Calculated properties

At the DFT (PBEsol) level, hexagonal-diamond Ge (biaxially strained by -2.4% in the (10$\bar{1}$0) plane) shows a strain-induced change in total energy of 13.20 meV per atom and an average in-plane stress (σ$_{xx}$ + σ$_{yy}$)/2 (tensile > 0) of -3.873 GPa. According to PBE+D4, LiInBr$_2$I$_2$ (space group P2/m) (ε$_{biax}$ = +2% in the (100) plane, all other strains zero) has a calculated minimum direct energy gap of 1.728 eV. According to WC, InGa$_3$Al$_2$N$_6$ (space group Cm) (biaxially strained by -1% in the (001) plane) has a calculated minimum direct energy gap of 1.668 eV. According to DFT (PBE), Ga6AlP7 (space group R3m) (+2% uniaxial strain along [11-20]) (remark: doubtful) has an average electron effective mass of 0.30 mₑ. According to PET-OMat-S (machine-learned potential), K2TaNbO6 (space group P4/mmm) (+4.5% uniaxial strain along [100]) (remark: without LO-TO splitting) has a highest-frequency Γ mode without LO–TO splitting of 800 cm-1. According to DFT (PBEsol), TiO (space group Fm$\bar{3}$m) has a crystal density of 5.611 g cm⁻³, an avg. NN distance r$_{NN}$ of 2.114 Å, a length of lattice vector a of 4.229 Å and a d$_{min}$(Ti–any atom) of 2.114 Å. In experiments on TiO (Fm-3m), the density is 4.93 g/cm³ (NaCl structure, about 16% of lattice sites vacant) and a = 4.177 Å (fcc). According to DFT (PBE), ordered Cs$_{0.75}$Rb$_{0.25}$F (space group Cmmm) (uniaxial strain ε = -0.75% along [100]) has a strain-induced change in total energy of 0.216 meV per atom and a uniaxial stress σ (positive in tension) of -0.187 GPa. At the DFT (PBE) level, a two-dimensional crystal of MoSeTe shows an average electron effective mass of 0.61 mₑ. According to DFT-LDA, L12 PdPt$_3$ has a near-Fermi-level density of states (DOS, window half-width ≈ 0.2 eV) of 1.751 states/eV per atom, a mean Fermi velocity ⟨v$_F$⟩ of 3.097 10⁵ m/s, a VRH shear modulus G of 76.25 GPa, a Young's modulus (Voigt–Reuss–Hill average) of 210.9 GPa, a stiffness matrix element C11 of 361.9 GPa and a stiffness matrix element C12 of 270.6 GPa. At the DFT-LDA level, Co$_2$Fe (space group I4/mmm) shows a total magnetic moment per atom of 1.91 μ_B/atom. At the PET-OMAD-S (machine-learned potential) level, TaC (space group P3m1) shows a cell volume per atom of 13.8 Å^3/atom. In the lab, TaC (Fm-3m) shows a volume of 11.04 Å³/atom (diffraction). At the r2SCANh level, BeTeO$_4$ (space group I$\bar{4}$) shows a calculated energy band gap of 4.42 eV. At the PET-OMat-S+D3(BJ) (machine-learned potential) level, ordered GaSe$_{0.25}$S$_{0.75}$ (space group P3m1) (biaxially strained by +0.5% in the (0001) plane) shows a wavenumber of the lowest-lying optical phonon at the Brillouin zone centre (negative if imaginary) of 21.39 cm-1. According to DFT (PBE), ScPb$_2$SbO$_6$ (space group P4/mmm) (biaxially strained by +1.2% in the (100) plane) has an average electron effective mass of 0.33 mₑ. According to DFT-LDA, ZrSnS$_4$ (space group P2/m) has a ΔH$_f$ of -1.03 eV atom⁻¹. According to DFT (PBEsol), NbW$_3$Si$_8$ (space group Cmmm) has a cell volume per atom of 13.6 Å^3/atom.